DFT results

Al$_8$C$_3$N$_4$ (space group R$\bar{3}$m, #166), $\mathrm{Fe_{Al}}$ center (next to 1 C and 3 N), 1 out of 24 | DFT (LDA) (remark: doubtful: it includes the strain energy of another functional's geometry) | energy of substitution: 3.55 eV
AgAuF$_5$ (space group C2/c, #15), $\mathrm{Zn_{Ag}}$ center, 1 out of 4 | HSE06+D3(BJ) (remark: doubtful) | calculated max. energy gap near E$_F$: 2.365 eV
Ge$_2$NbSi$_2$Ti (space group C2, #5) | MACE-MPA-0 (machine-learned potential) | enthalpy of formation: -0.46 eV/atom
Co$_2$SnZr$_2$(100) surface (space group P4/mbm, #127), 10.6 Å thick | DFT (r2SCAN) | surface formation energy: 1.85 J/m²
CaMgP (space group I4/mmm), neutral P vacancy, 30-atom cell | DFT (PBEsol) | calculated energy of the lowest unoccupied state relative to the highest occupied state: 0.000 eV
orthorhombic perovskite GeO$_3$Zn, $\mathrm{Cu_{Ge}}$ center, 1 out of 8 | hybrid DFT (HSE06) | energy of substitution: 6.14 eV
Na3LaCl6 (space group R-3), (11-20) surface, 10.5 Å film | hybrid DFT (HSE06) | calculated energy gap: 5.72 eV
As$_2$AuCs$_3$K$_2$ (space group R$\bar{3}$m, #166) | DFT (PBEsol) | lowest Γ-point phonon frequency excluding acoustic modes (imaginary reported as negative): 31.88 cm-1
Cu2CdSiS4 (space group Pmn21) | DFT (LDA) | calculated max. energy gap near E$_F$: 1.175 eV | calculated energy of the lowest unoccupied state relative to the highest occupied state: 1.175 eV [lab value: optical gap = 2.52 eV (at an unstated temperature, by diffuse reflectance spectroscopy)]
Cu$_4$Ga$_3$La$_2$Sn (space group C222, #21), $\mathrm{Si_{Ga}}$ center (5-fold site), 1 out of 9 | PET-OMAD-S (machine-learned potential) | energy of substitution: -0.62 eV
In$_2$NbS$_6$Ta$_2$ (space group C2, #5), $\mathrm{P_{S}}$ center, 1 out of 18 | DFT (r2SCAN) (remark: doubtful: it includes the strain energy of another functional's geometry) | energy of substitution: 1.59 eV
CaLaPt$_4$ (space group F$\bar{4}$3m, #216), neutral $\mathrm{Va_{Pt}}$ center, 24-atom host supercell, chemical potentials taken from the elemental phases | MACE-MPA-0 (machine-learned potential) | formation energy E$_f$: 2.33 eV
Al$_5$Sc$_2$Zr (space group I4/mmm, #139) | DFT (r2SCAN) | N(E) within ~0.4 eV of E$_F$: 0.477 states/eV per atom
C$_2$Hf$_4$N$_3$Ti(001) surface (space group Immm, #71), 7.9 Å thick | hybrid DFT (HSE06) | calculated energy gap: 0.00 eV
Fe2PtNiN (space group P4/mmm), Ru_Fe center, 1 in 12 | DFT (r2SCAN) | lattice constant a: 3.872 Å | c-axis lattice parameter: 3.796 Å | average of the 2 shortest interatomic distances from the doping site: 1.990 Å | relative change in volume per atom: 1.109 %
Au$_2$Ba$_5$O$_8$ (space group I4/mmm, #139), neutral $\mathrm{O_{i}}$ center, supercell of 30 atoms | hybrid DFT (HSE06) (remark: doubtful) | calculated max. energy gap near E$_F$: 1.317 eV | total spin moment m$_s$ of the cell: 2 Bohr magnetons
Al$_2$Fe (space group P4/mmm, #123) | DFT (r2SCAN) | N(E) within ~0.4 eV of E$_F$: 0.369 states/eV per atom | spin polarization near the Fermi level: -9.99 % | maximum local spin moment: 1.561 Bohr magnetons
MgScZnIn (space group F-43m), Ag substituting for Mg, 1 in 8 | hybrid DFT (HSE06) | N(E) within ~0.4 eV of E$_F$: 0.292 states/eV per atom
BaNi$_2$Si (space group P6$_3$/mmc, #194) | DFT (PBEsol) (remark: without LO-TO splitting) | top zone-centre optical mode: 365 cm-1
Ge$_2$OSc$_4$ (space group I4/mmm, #139), $\mathrm{Sb_{Ge}}$ center, 1 out of 10 | hybrid DFT (HSE06) | energy of substitution: -0.25 eV
ordered GaTe$_{0.375}$Se$_{0.625}$ (space group P3m1, #156) | hybrid DFT (HSE06) | calculated max. energy gap near E$_F$: 1.231 eV | calculated energy of the lowest unoccupied state relative to the highest occupied state: 1.231 eV
ordered Mg$_{1.5}$Zn$_{1.5}$Ga(010) surface (space group Cmcm, #63), 10.2 Å thick | DFT (r2SCAN) | mean NN distance: 2.607 Å | slab thickness between the outermost nuclei: 8.026 Å | separation of the closest pair of atoms: 2.416 Å
Br$_3$Rb$_2$Tl(001) surface (space group Immm, #71), 21.5 Å thick | r2SCAN+rVV10 | E$_{vac}$ − E$_{VBM}$: 5.12 eV
ordered PdTe$_{0.5}$Se$_{1.5}$ (space group Pc, #7) | DFT (PBEsol) | N(E) within ~0.4 eV of E$_F$: 0.570 states/eV per atom